Computed values

According to PET-OMAD-S (machine-learned potential), RhW in Pmma, No. 51 has a ΔH_f of -0.17 eV/atom.
At the PBEsol level, BiPd12Y2Sb in I4/mmm, No. 139 shows an electronic DOS in a window of about ±0.4 eV centered on the Fermi energy of 0.419 states/eV per atom.
According to r2SCAN, Al3LaMg4 in P4/mmm, No. 123 has a computed band gap E_g of 0.00 eV.
Measurements on ZrN (Fm-3m) find a C44 of 138 GPa (rock salt), a Poisson's ratio of 0.26 and a Debye temperature of 515 K (B1, calorimetric, computed per mole of metal atoms, not per mole of all atoms, low-temperature specific heat). According to BEEF-vdW, rock salt ZrN in Fm-3m, No. 225 has a C33 of 527.4 GPa, a C44 of 114.2 GPa, a VRH Poisson's ratio of 0.248, a longitudinal sound speed in the polycrystalline material of 7.848 km/s, a transverse elastic wave velocity in the polycrystal of 4.543 km/s and a Θ_D (elastic) of 652.2 K.
According to PBEsol, orthorhombic AlKO2 has a m_e* of 0.42 m_e.
According to WC, Cu3PtCo3 in R3m, No. 160 has an electronic DOS in a window of about ±0.2 eV centered on the Fermi energy of 0.981 states/eV per atom, a spin polarization around the Fermi energy of -67.12 % and a largest on-site spin moment of 1.690 μ_B.
At the HSE06 level, AlInSb2 in R3m, No. 160 (ε_biax = +2% in the (0001) plane) shows a computed lowest direct bandgap of 0.825 eV.
At the PET-MAD-S 1.6 (machine-learned potential) level, Cd4SnSe4Te in R3m, No. 160 (ε_biax = +0.8% in the (0001) plane) shows an atomic volume of 24.9 Å³/atom.
At the r²SCAN+SOC level, InMnTa2 in P4/mmm, No. 123 (lattice parameters set to Hf2MnIn values) shows a computed band gap E_g of 0.00 eV.
At the SevenNet-l3i5 (machine-learned potential) level, La2AgO3H in Immm, No. 71 shows a lowest zone-center optical phonon frequency (negative if imaginary) of -492.1 cm-1.
At the PBEsol+SOC level, Co2Ru3Mo in P-6m2, No. 187 shows an electronic DOS in a window of about ±0.2 eV centered on the Fermi energy of 1.098 states/eV per atom, a largest on-site spin moment of 1.037 μ_B and a max. abs. orbital moment on a single atom of 0.058 μ_B.
According to LDA, RhSc2Mg in P4/mmm, No. 123 (remark: without LO-TO splitting) has an ω_max(Γ) of 252 cm-1.
At the HSE06 level, CoNi5S8 in F-43m shows an electronic DOS in a window of about ±0.4 eV centered on the Fermi energy of 0.304 states/eV per atom.
As measured, CCl3F3Si (C2/m) at ambient pressure has a volume of 21.24 Å³/atom (diffraction). According to BEEF-vdW, CCl3F3Si in C2/m, No. 12 (at 2 GPa) has an atomic volume of 19.4 Å³/atom.
According to r2SCAN, In3ScS6 in R-3, No. 148 (+1% equibiaxial strain in (10-10), other strain components zero) (remark: doubtful) has a hole effective mass (harmonic mean over directions) of 0.947 m_e.
At the DD-r²SCANH level, C16H11BrO in P21/c (at 3 GPa) shows a computed band gap E_g of 3.30 eV.